triclinic MoN2F4 (space group P-1, No. 2), at 4 GPa; rVV10; largest spin moment on one atom: 1.210 μB
La2TeH4 (space group R-3m); DFT-PBEsol; bulk modulus: 69 GPa
GeF3 (space group Fm-3m); RPA@r2SCAN; formation energy: -2.29 eV per atom
tetragonal intermetallic Hf2PdAg (space group P4/mmm, No. 123), on the lattice of Lu2PdAg; DFT-r2SCAN; density of states within about 0.2 eV of the Fermi level: 1.124 states/eV per atom
orthorhombic SiH3Br (space group Cmc2_1, No. 36), at 4 GPa; HSE06+D3; longest distance from Br to its first shell of neighbours: 2.239 Å; change in volume: -25.48 %
BaCa2PBi (space group P4mm); DFT-PBEsol; mean electron effective mass: 0.19 electron masses
CaMgAu2 (space group P4/mmm), +3.6% shear strain between [100] and [001]; PET-MAD-S 1.6 (machine-learned potential) (remark: without LO-TO splitting); highest zone-center phonon frequency: 245 cm⁻¹
Ba2Zn3 (space group P-3m1); PBEsol+D3(BJ); formation energy: -0.11 eV per atom
rhombohedral ErZnAsO (space group R-3m, No. 166), on the lattice of LaZnAsO; DFT-HSE06 (remark: doubtful: the run may have ended in a false, metastable or unconverged electronic or spin state); density of states within about 0.2 eV of the Fermi level: 0.911 states/eV per atom; spin polarisation near the Fermi level: -89.07 %; largest spin moment on one atom: 2.718 μB
monoclinic Mg3Zn3SiO8 (space group C2/m, No. 12); DFT-PBEsol; shear modulus (Hill average): 85.00 GPa; Young's modulus (Hill average): 216.8 GPa; Poisson's ratio (Hill average): 0.276; longitudinal speed of sound in a polycrystal: 7.565 km/s; transverse speed of sound in a polycrystal: 4.211 km/s
cubic strontium cadmium hydride (Sr2CdH6) (space group Fm-3m, No. 225), on the lattice of Ba2CdH6; DFT-HSE06; computed band gap: 2.01 eV
Ta5W3 (space group Cmmm); PET-MAD-S 1.6 (machine-learned potential); formation energy: -0.06 eV per atom
tetragonal Rb5NaS2Te (space group P4/mmm, No. 123); SevenNet-l3i5 (machine-learned potential); formation energy: -0.96 eV per atom
rhombohedral CdInSbSe (space group R3m, No. 160); SevenNet-l3i5 (machine-learned potential); lowest optical phonon at the zone centre (negative if imaginary): 31.99 cm⁻¹
hexagonal strontium platinum phosphide (SrPtP) (space group P6_3/mmc, No. 194); PET-OMAD-S (machine-learned potential); lowest optical phonon at the zone centre (negative if imaginary): 57.65 cm⁻¹
rutile MgF2; DFT-r2SCAN; lattice constant a: 4.622 Å; lattice constant c: 3.046 Å; density: 3.180 g/cm³; mean distance to the nearest neighbour: 1.980 Å; mean distance from Mg to its 6 nearest neighbours: 1.990 Å [experiment: a = 4.623, c = 3.052 Å (diffraction), density 3.18 g/cm³ (sellaite)]
hexagonal lead tantalum oxide (Pb4Ta2O9) (space group P6_3/m, No. 176); DFT-r2SCAN (remark: doubtful); mean electron effective mass: 3.80 electron masses
NiCoS2 (space group R-3m); DFT-r2SCAN (remark: without LO-TO splitting); highest zone-center phonon frequency: 444 cm⁻¹
rhombohedral zinc gallium oxide (Zn2Ga2O5) (space group R3m, No. 160), +3% biaxial strain in the (10-10) plane, other dimensions held; DFT-PBEsol (remark: without LO-TO splitting); highest zone-center phonon frequency: 621 cm⁻¹
rhombohedral Be3ZnSeTe3 (space group R3m, No. 160); PET-OMAD-S (machine-learned potential); formation energy: -0.41 eV per atom
tetragonal intermetallic Sr2AgAl (space group P4/mmm, No. 123); DFT-PBEsol; bulk modulus: 33 GPa
Fr2KScI6 (space group Fm-3m); SCAN+rVV10; volume: 46.6 Å³ per atom
trigonal lithium osmium fluoride (LiOsF6) (space group P312, No. 149); DFT-HSE06 (remark: doubtful: two programs disagree under PBEsol); formation energy: -2.25 eV per atom
GaTaO4 (space group Cmmm); DFT-PBEsol; mean electron effective mass: 0.60 electron masses
1T-TaS2, +2.4% biaxial strain in the (0001) plane; DFT-r2SCAN; density of states within about 0.2 eV of the Fermi level: 0.624 states/eV per atom; mean Fermi velocity: 4.536 10⁵ m/s
rhombohedral GaAlB2N4 (space group R3m, No. 160), +2% biaxial strain in the (0001) plane; DFT-r2SCAN; volume: 8.7 Å³ per atom
tetragonal Hg2GeSiAs4 (space group I-42m, No. 121); DFT (LDA); volume: 24.3 Å³ per atom
rhombohedral scandium indium sulfide (ScInS2) (space group R3m, No. 160); B3PW91; computed smallest direct gap: 2.405 eV
rhombohedral CdZnSeTe (space group R3m, No. 160); DFT-PBEsol; volume: 28.0 Å³ per atom
orthorhombic zirconium molybdenum boride (ZrMo3B4) (space group Pmm2, No. 25); DFT-r2SCAN; volume: 11.0 Å³ per atom
trigonal Cd5ZnSe3Te3 (space group P3m1, No. 156); PET-MAD-S 1.6+D3(BJ) (machine-learned potential); elastic constant C44: 11.30 GPa; Poisson's ratio (Hill average): 0.354; longitudinal speed of sound in a polycrystal: 3.377 km/s; transverse speed of sound in a polycrystal: 1.607 km/s; elastic Debye temperature: 172.6 K
In4GaPAs4 (space group R3m), +4.5% biaxial strain in the (0001) plane; HISS; computed band gap: 0.48 eV